Calculated properties

When Y3SiC (space group Pm-3m) is calculated with OFR2, the computed energy band gap is 0.00 eV.
We ran HSE06 on Ag3Na3Sb2 (space group R-3m) and found that its computed energy band gap is 0.77 eV.
When Ge2Si3C3 (space group P3m1) (+3% shear, axes [11-20] and [1-100]) is calculated with r²SCAN, the computed energy band gap is 0.00 eV.
Experimentally, BaO (Fm-3m) has a band gap of 4.2 eV (single crystal). When B8 BaO is calculated with B3LYP, the computed energy band gap is 4.20 eV.
We ran HISS on LiCsGeF6 (space group P312) and found that its computed energy band gap is 9.65 eV.
We ran vdW-DF-cx on PbSnGe4 (space group Cm) and found that its computed energy band gap is 0.00 eV.
We ran rMGGAC on Z phase (CrTaN) ((001) plane strained biaxially by +1.5%) and found that its computed energy band gap is 0.00 eV.
When Mo2S2SeTe (space group Cm) (-2% biaxial strain in the (100) plane) is calculated with HSEsol, the computed energy band gap is 1.19 eV.
Experimentally, MgSiN2 (wurtzite-type superstructure, orthorhombic, Pna21) at ambient pressure has a band gap of 5.6 eV (powder, X-ray absorption and emission spectroscopy). We ran r2SCAN0 on chalcopyrite MgSiN2 (external pressure of 5 GPa) and found that its computed energy band gap is 5.89 eV.
When CdPbCaO2Cl2 (space group Cm) is calculated with DD-r2SCANH, the computed energy band gap is 5.06 eV.
We ran HSE06 on Cu2PS4 (space group I-42m) ((001) plane strained biaxially by -1.2%) (remark: doubtful: it relaxed to a cell whose proportions differ from the given one's by over 8%) and found that its computed energy band gap is 0.00 eV.
When YSbO3 (space group R3m) is calculated with HLE17, the computed energy band gap is 4.34 eV.